1. Ti2Co2Cu (Immm), on the lattice of Ti2Co2Al: EAM (force field) (remark: doubtful: it relaxed to a cell whose proportions differ from the given one's by over 8%; without LO-TO splitting) highest zone-center phonon 310 cm-1
2. AgZr5 (No. 123): DFT (PBEsol) (remark: without LO-TO splitting) highest zone-center phonon 197 cm-1
3. BiKMg (No. 129), under 2 GPa: DFT-LDA (remark: without LO-TO splitting) highest zone-center phonon 269 cm-1
4. Cu2Ga2YZr (No. 187): DFT (PBEsol) (remark: without LO-TO splitting) highest zone-center phonon 237 cm-1
5. ZnTe (zinc telluride) (No. 181), (11-20) in-plane biaxial strain of +2.4%: r2SCAN meta-GGA (remark: without LO-TO splitting) highest zone-center phonon 180 cm-1 [expt.: unstrained ZnTe (zinc blende, F-43m): highest zone-centre phonon = 177 cm⁻¹ (single crystal, 300 K, off-resonance Raman)]
6. Os2SnTi (No. 225): HISS (remark: without LO-TO splitting) highest zone-center phonon 255 cm-1
7. Ca2N3V (No. 15), using the Ca2NbN3 cell parameters: r2SCAN meta-GGA (remark: without LO-TO splitting) highest zone-center phonon 743 cm-1
8. CaCu2Se4Si (No. 121): DFT (PBEsol) (remark: without LO-TO splitting) highest zone-center phonon 407 cm-1
9. Ba2LaRuO6 (P-1), +1% biaxial strain in the (100) plane: HSE06 hybrid DFT (remark: not the ground state; without LO-TO splitting) highest zone-center phonon 750 cm-1
10. Ca3S2Te (No. 164): PET-OMat-S (machine-learned potential) (remark: without LO-TO splitting) highest zone-center phonon 283 cm-1
11. GaHgS2 (No. 140): HSE06 hybrid DFT (remark: without LO-TO splitting) highest zone-center phonon 353 cm-1
12. Cu4IrNi (No. 123): HSE06 hybrid DFT (remark: without LO-TO splitting) highest zone-center phonon 259 cm-1
13. AsCl4FFr2O (No. 107), [001] axis strained by -2.4%, remaining dimensions unchanged: HSE06 hybrid DFT (remark: without LO-TO splitting) highest zone-center phonon 871 cm-1
14. Ir2PdGa3 (P4/mmm): optB88-vdW (remark: without LO-TO splitting) highest zone-center phonon 223 cm-1
15. Ti3SiC (Pm-3m), on the lattice of Ti3GaC: HSE06 hybrid DFT (remark: without LO-TO splitting) highest zone-center phonon 690 cm-1
16. AlIn3Mg2O8 (No. 166): PET-OMAD-S (machine-learned potential) (remark: without LO-TO splitting) highest zone-center phonon 614 cm-1
17. AgAl3Ru4Ti2 (No. 99): PET-OMat-S (machine-learned potential) (remark: without LO-TO splitting) highest zone-center phonon 371 cm-1
18. Cs2PoI6 (I4/m), +4.5% biaxial strain in the (001) plane, other dimensions held: r2SCAN meta-GGA (remark: without LO-TO splitting) highest zone-center phonon 134 cm-1
19. Be2Pb4S3Se3 (No. 12): DFT (PBEsol) (remark: without LO-TO splitting) highest zone-center phonon 608 cm-1
20. AuHfLi2 (No. 216), using the HfAuZn2 cell parameters: vdW-DF3-opt2 (remark: without LO-TO splitting) highest zone-center phonon 391 cm-1
21. MgSSeZn (No. 115), (001) in-plane biaxial strain of +3%: r²SCAN+D4 (remark: without LO-TO splitting) highest zone-center phonon 367 cm-1
22. 1T-niobium(IV) telluride, +2.25% uniaxial strain parallel to [11-20]: rVV10 (remark: without LO-TO splitting) highest zone-center phonon 240 cm-1 [expt.: unstrained NbTe2 (monoclinic distorted 1T, C2/m): highest zone-centre phonon = 254.1 cm⁻¹ (Raman spectroscopy)]
23. NiO2Pd (No. 166), (0001) in-plane biaxial strain of -1%: HSE06 hybrid DFT (remark: without LO-TO splitting) highest zone-center phonon 644 cm-1
24. Sb2TeY3 (No. 164): DFT-LDA (remark: without LO-TO splitting) highest zone-center phonon 187 cm-1